Calculated properties

CuTi (Pnma, No. 62) | PET-OMAD-S (machine-learned potential) | atomic volume: 13.8 Å3/atom [experimental value: CuTi (P4/mmm): volume = 14.08 Å³/atom (diffraction)]
ordered GaP0.5As0.5 (Pmc2_1, No. 26), (110) surface, d_slab = 10.3 Å | PBE | surface energy γ: 0.54 J/m2
AlGa2P3 (I-4m2), neutral P vacancy (next to 2 Al and 2 Ga), 30-atom cell | r2SCAN | largest local magnetic moment (spin contribution): 0.108 μB
In2RbCsBr3F3 (R3m, No. 160) | PBEsol | atomic volume: 27.6 Å3/atom
Ba2SrCaTi4O12 (I4/mmm) | PBEsol (remark: doubtful: the cell and its end members may not have kept one structure) | formation energy referenced to the P4/mmm phases of BaSrTi2O6 and BaCaTi2O6: 0.860 meV atom⁻¹
Ir2TiWO8 (Immm, No. 71), (001) surface, d_slab = 9.8 Å | PBEsol+U | electronic density of states near the Fermi level (within about 0.2 eV): 0.319 states/eV per atom
AlSrSi (P-6m2, No. 187), indium atom occupying an aluminum lattice site, 1 in every 8 substituted | PBEsol | electronic density of states near the Fermi level (within about 0.4 eV): 0.389 states/eV per atom
rutile-type SiO2, (001) surface, d_slab = 4.0 Å | PBE+D3(BJ) (remark: doubtful: it includes the strain energy of another functional's geometry) | surface energy γ: 3.27 J/m2 [experimental value: SiO2 (amorphous): mean surface energy = 0.259 J/m² (296 K, surface in air, HF solution calorimetry)]